DFT results

CdZnCl₄ (cadmium zinc chloride) in P2/c by r2SCAN+rVV10 => volume 23 Å3/atom
Lu3O3ICl2 in C2/m by r2SCAN+rVV10 => volume 20 Å3/atom
AgCuSe (silver copper selenide) in P4/nmm by r2SCAN => volume 18 Å3/atom; vs measured: AgCuSe (Pmmn): volume = 17.57 Å³/atom (diffraction)
PbBi₂S₄ (lead bismuth sulfide) in R-3m by r2SCAN+rVV10 => volume 26 Å3/atom; vs measured: PbBi2S4 (Pnma): volume = 25.19 Å³/atom (diffraction)